First-principles data

Q: What does r²SCAN give for fluorite-type AuIn$_2$?
A: The energy of cohesion is 3.04 eV per atom.

Task: estimate the r2SCAN0 result for Tl$_2$Te (dithallium telluride) (C2/c).
Answer: mean atomic volume 34.9 Å3/atom
In experiments on it, the volume is 32.68 Å³/atom (293 K, diffraction).